First-principles data

| Formula | Symmetry | System | Method | Remark | Result | measured |
|---|---|---|---|---|---|---|
| SnCdSeTe | P4/mmm | - | SCAN | - | average DOS within approximately ±0.2 eV of the Fermi level 0.191 states/eV per atom; average v_F 7.388 10⁵ m/s | - |
| CoPd | Pmm2 | spins ferromagnetic | GGA-PBEsol | - | average DOS within approximately ±0.2 eV of the Fermi level 1.038 states/eV per atom; DOS spin polarization near E_F -72.95 %; maximum local spin moment 1.926 Bohr magnetons | Co0.5Pd0.5 (alloy, Fm-3m): ordered moment = 1.97 μB (for Co, magnetic diffuse neutron scattering) |
| ZrTaC2 | P4/mmm | [001], [110] shear strain component = +2.25% | GGA-PBEsol | - | average DOS within approximately ±0.2 eV of the Fermi level 0.283 states/eV per atom; average v_F 7.416 10⁵ m/s; E_strain 3.233 meV/atom; shear component of the stress tensor 3.973 GPa | - |
| TiTaGe2 | Pmm2 | +3.6% biaxial strain parallel to (001) | GGA-PBEsol | - | average DOS within approximately ±0.2 eV of the Fermi level 0.502 states/eV per atom; average v_F 5.667 10⁵ m/s; E_strain 28.89 meV/atom; mean biaxial stress (tension positive) 7.915 GPa | - |
| TmAg2In | Fm-3m | - | r²SCAN+rVV10 | - | average DOS within approximately ±0.2 eV of the Fermi level 2.307 states/eV per atom; average v_F 1.481 10⁵ m/s; DOS spin polarization near E_F -83.68 %; maximum local spin moment 1.562 Bohr magnetons | - |
| TiSSe | P-6m2 | on the lattice of MoSSe | SCAN | - | average DOS within approximately ±0.2 eV of the Fermi level 0.278 states/eV per atom | - |
| PdTe2 | P-3m1 | in the unit cell of NiTe2 | LDA | - | average DOS within approximately ±0.2 eV of the Fermi level 0.483 states/eV per atom | - |
| FePtPdNi | Cmmm | -0.75% biaxial strain parallel to (001) | GGA-PBE | - | average DOS within approximately ±0.2 eV of the Fermi level 1.065 states/eV per atom; DOS spin polarization near E_F -53.30 %; maximum local spin moment 3.029 Bohr magnetons; E_strain 1.796 meV/atom; mean biaxial stress (tension positive) -2.499 GPa | - |
| MnNbO2S2 | Pm | at 8 GPa | GGA-PBEsol | - | average DOS within approximately ±0.2 eV of the Fermi level 0.539 states/eV per atom; DOS spin polarization near E_F -15.82 %; maximum local spin moment 2.568 Bohr magnetons | - |
| RuFeAl2 | P4/mmm | P = 6 GPa | GGA-PBEsol | - | average DOS within approximately ±0.2 eV of the Fermi level 0.919 states/eV per atom; average v_F 3.587 10⁵ m/s; DOS spin polarization near E_F -43.37 %; maximum local spin moment 0.774 Bohr magnetons | - |
| BaReSbBi | I4/mmm | - | r²SCAN | doubtful | average DOS within approximately ±0.2 eV of the Fermi level 0.555 states/eV per atom | - |
| TiCoNi2Al2 | Amm2 | -1.6% axial strain in the [010] direction | GGA-PBEsol | - | average DOS within approximately ±0.2 eV of the Fermi level 0.590 states/eV per atom; E_strain 1.916 meV/atom; uniaxial normal stress (compression negative) -3.227 GPa | - |
| MgFeO2 | R-3m | +1.6% biaxial strain parallel to (0001) | r²SCAN | - | average DOS within approximately ±0.2 eV of the Fermi level 0.441 states/eV per atom; average v_F 2.025 10⁵ m/s; DOS spin polarization near E_F -100 %; maximum local spin moment 3.636 Bohr magnetons | - |
| CuO | P4_2/mmc | - | GGA-PBEsol | - | average DOS within approximately ±0.2 eV of the Fermi level 0.545 states/eV per atom; average v_F 3.061 10⁵ m/s | - |
| TiWSi4 | Amm2 | -3.6% biaxial strain in the (001) plane, other dimensions held | GGA-PBEsol | - | average DOS within approximately ±0.2 eV of the Fermi level 0.530 states/eV per atom; E_strain 49.20 meV/atom; mean biaxial stress (tension positive) -16.84 GPa | - |
| LiTl3Ga3Bi | P4mm | [110], [001] shear strain component = +3.6% | r²SCAN | - | average DOS within approximately ±0.2 eV of the Fermi level 0.238 states/eV per atom | - |